crystal	symmetry	case	functional	remark	result	observed
AlGaNP	R3m	neutral antisite aluminum on the phosphorus sublattice (Al_P), 28-atom cell, chemical potentials of the pure elements	r2SCAN meta-GGA	doubtful: it includes the strain energy of another functional's geometry	defect formation energy 2.4 eV	-
Pb3SSeTe	P3m1	Ga substituting for Pb (next to 3 S and 3 Te), 1 in 12	r2SCAN meta-GGA	-	calculated largest eigenvalue gap in the neighborhood of the Fermi level 0.402 eV; calculated energy gap between occupied and unoccupied states 0.000 eV	-
(110)-oriented body-centered cubic Ta surface	-	13.9 Å slab	MS2	-	density of states within about 0.2 eV of the Fermi energy 1.263 states/eV per atom	-
1T-TiSe2	-	-	r2SCAN+rVV10	-	density of states within about 0.2 eV of the Fermi energy 0.249 states/eV per atom; Fermi-surface average of vF 4.011 10⁵ m/s	-
K2ZrWO6	P4/mmm	N substituting for O (next to 2 W), 8.33% N	DFT (PBE)	doubtful	density of states within about 0.4 eV of the Fermi energy 0.229 states/eV per atom	-
tetragonal YPO4	-	neutral phosphorus-site vacancy (V_P), 36-site supercell	r2SCAN meta-GGA	-	calculated largest eigenvalue gap in the neighborhood of the Fermi level 3.094 eV; calculated energy gap between occupied and unoccupied states 0.935 eV	undoped YPO4 (I41/amd): optical gap 8.55 eV (powder, 7 K, exciton peak in VUV luminescence excitation spectrum)
InAl2P3	Imm2	neutral antisite aluminum on the phosphorus sublattice (Al_P) (next to 2 Al and 2 In), 30-site supercell	DFT (PBEsol)	-	average displacement of first-nearest-neighbor atoms away from the defect site 0.107 angstrom; maximum host-atom displacement Δr_max 0.230 angstrom	-
ordered Hf0.5Ti0.5N	P-6m2	neutral hydrogen in an interstitial position (H_i), 36-site supercell	DFT (PBEsol)	-	maximum host-atom displacement Δr_max 0.052 angstrom	-
ScTi3N4	Pm-3m	-	DFT (PBEsol)	-	V/N 10 Å^3/atom	-
Ti4PdPt3Sn4	P-43m	-	rSCAN	-	V/N 20 Å^3/atom	-
(100)-oriented orthorhombic NiGe surface	-	10.6 Å slab	DFT (PBEsol)	-	density of states within about 0.2 eV of the Fermi energy 0.452 states/eV per atom	-
Mn2CoNi	P4/mmm	-	DFT (PBEsol)	-	a-axis length 2.853 angstrom; c 5.656 angstrom; ρ 8.205 g/cm^3; mean distance to the closest neighbouring atom 2.457 angstrom; closest atom–atom distance 2.450 angstrom	-